DFT results

NaSbSe2 in R-3m, -1.5% biaxial strain in the (11-20) plane by r²SCAN → cell volume per atom 25.3 Å3/atom
indium gallium aluminum antimonide (InGaAl2Sb4) in C2/m by MACE-MPA-0 (machine-learned potential) → cell volume per atom 25.1 Å3/atom
Mg-Mo-Pt compound MgMo2Pt3 in P4/mmm by GGA-PBEsol → cell volume per atom 15.1 Å3/atom
wurtzite MgSe, +3.6% biaxial strain in the (11-20) plane by GGA-PBEsol → cell volume per atom 27.1 Å3/atom
SrLa2Se2F4 in I4/mmm by r²SCAN → cell volume per atom 19.2 Å3/atom
Sr2Y2AgAuSe6 in Amm2 by r²SCAN+SOC → cell volume per atom 25.6 Å3/atom
strontium palladium germanide (Sr2Pd3Ge) in R-3m by GGA-PBEsol → cell volume per atom 19.7 Å3/atom
Ti3Ag2NiGaAl2 in Amm2 by r²SCAN → cell volume per atom 15.5 Å3/atom
Ag4SSe in P4mm by LDA → cell volume per atom 20.9 Å3/atom
Cd3Zn3Se5Te in P3m1 by Stillinger-Weber (force field) → cell volume per atom 26.0 Å3/atom
CuSnBi in P63mc, at 2 GPa by r²SCAN-L → cell volume per atom 24.2 Å3/atom
Al5P2AsSb2 in R3m by LDA → cell volume per atom 23.6 Å3/atom
Ti-Ta-Mo compound Ti2TaMo3 in Cmm2 by EAM (force field) → cell volume per atom 16.6 Å3/atom
MgK2ZnF6 in Fm-3m by SevenNet-l3i5 (machine-learned potential) → cell volume per atom 13.7 Å3/atom
As2SSe2 in C2/m by LDA → cell volume per atom 21.3 Å3/atom
SnGeO4 in P-42_1m by rigid-ion Morse (force field) → cell volume per atom 10.6 Å3/atom
In4SSe in C2/m, +2% biaxial strain in the (001) plane by r²SCAN → cell volume per atom 26.9 Å3/atom
yttrium silver silicide (YAgSi) in P6_3mc by r²SCAN → cell volume per atom 20.5 Å3/atom
Ir3Ge in I4/mcm by rSCAN → cell volume per atom 14.3 Å3/atom
magnesium aluminum hafnium oxide (MgAl2HfO6) in R3 by GGA-PBEsol → cell volume per atom 9.7 Å3/atom
lithium manganese tin selenide (Li2MnSnSe4) in I-4, -3% biaxial strain in the (001) plane by GGA-PBEsol → cell volume per atom 24.2 Å3/atom
YbNi2Si2 in I4/mmm by GGA-PBEsol → cell volume per atom 14.6 Å3/atom
CaZnOTe in P6_3mc by GGA-PBEsol → cell volume per atom 20.9 Å3/atom
CuBiZrS4 in Imma, at 0.5 GPa by GGA-PBEsol → cell volume per atom 21.4 Å3/atom
gallium sulfide (Ga2S3) in I4_1md by SCAN+rVV10 → cell volume per atom 23.9 Å3/atom [measured: Ga2S3 (Cc): volume = 21.34 Å³/atom (294 K, diffraction)]
Zr4CN in Cmmm by GGA-PBEsol → cell volume per atom 16.2 Å3/atom
Ba-Rh-Sn compound BaRh3Sn2 in P6/mmm by SevenNet-0 (machine-learned potential) → cell volume per atom 21.5 Å3/atom
rhombohedral GeTe, -2.4% biaxial strain in the (10-10) plane by PET-OMAD-S (machine-learned potential) → cell volume per atom 25.8 Å3/atom [measured: unstrained GeTe (Fm-3m): volume = 27.16 Å³/atom (diffraction)]
Li3Sc3Ag3Al2Ga in Imm2, +1% biaxial strain in the (001) plane by r²SCAN → cell volume per atom 16.9 Å3/atom
indium aluminum phosphide (InAlP2) in P-4m2, +3% biaxial strain in the (001) plane by GFN1-xTB (tight binding) → cell volume per atom 24.2 Å3/atom
SrCaP in P2/m by LDA → cell volume per atom 35.6 Å3/atom
Ti-Ni-Pt-Al compound TiNiPtAl in F-43m, at 8 GPa by SCAN → cell volume per atom 13.1 Å3/atom